B3LYP run on orthorhombic TiGeO4 [Cmmm], ε_biax = +2% in the (100) plane finished: calculated lowest direct band-gap energy E_dir = 2.903 eV
SCAN run on cubic perovskite strontium titanate, in the SrNbO3 lattice finished: calculated lowest direct band-gap energy E_dir = 2.505 eV; vs measured: unstrained SrTiO3 (cubic perovskite, Pm-3m): smallest direct gap = 3.75 eV (Γ-Γ)
GW (G0W0 from LDA) run on trigonal AlSrGeH [P3m1] finished: calculated lowest direct band-gap energy E_dir = 1.574 eV
HSE06@PBE run on monoclinic ordered Rb0.5Li0.5F [C2/c], uniaxial [100] strain of +0.8% finished: calculated lowest direct band-gap energy E_dir = 8.631 eV
r2SCAN+D3(BJ) run on trigonal Ga6PAs5 [P3m1] finished: calculated lowest direct band-gap energy E_dir = 1.073 eV
rev-vdW-DF2 run on tetragonal HgBr (mercurous bromide) [I4/mmm], [110]–[001] shear strain: +3.38% finished: calculated lowest direct band-gap energy E_dir = 2.275 eV
LAK run on tetragonal CdAlGaTe4 (cadmium aluminum gallium telluride) [I-4] finished: calculated lowest direct band-gap energy E_dir = 2.256 eV
HSE06@PBE run on MgI2 (magnesium iodide), sheet, -1.6% in-plane uniaxial strain perpendicular to the shortest lattice vector finished: calculated lowest direct band-gap energy E_dir = 5.058 eV
vdW-DF-cx run on monoclinic ordered W0.25Mo0.75S2 [Cm] finished: calculated lowest direct band-gap energy E_dir = 1.453 eV
PBEsol run on trigonal ordered ZnS0.5Se0.5 [P3m1], ε_biax = +2% in the (0001) plane finished: calculated lowest direct band-gap energy E_dir = 1.260 eV
HSE06@PBE run on trigonal ordered Mg0.5Zn0.5O [P3m1], uniaxial [0001] strain of -2% finished: calculated lowest direct band-gap energy E_dir = 3.513 eV; vs measured: Mg0.5Zn0.5O (alloy, P63mc): band gap = 4.5 eV (film)
HSE06@PBE run on In5P4As [Imm2] finished: calculated lowest direct band-gap energy E_dir = 0.824 eV
PBE run on orthorhombic KLaTi2O6 (potassium lanthanum titanium oxide) [Amm2], [100] axis strained by +2%, remaining dimensions unchanged finished: calculated lowest direct band-gap energy E_dir = 2.092 eV
rSCAN run on tetragonal Rb3TiF7 (rubidium titanium fluoride) [P4/mbm] finished: calculated lowest direct band-gap energy E_dir = 3.717 eV
HSE06@PBE run on cubic SnS2O6 [Pa-3] finished: calculated lowest direct band-gap energy E_dir = 3.882 eV
HSEsol run on tetragonal ordered Si0.75Ge0.25 [P-4m2] finished: calculated lowest direct band-gap energy E_dir = 1.201 eV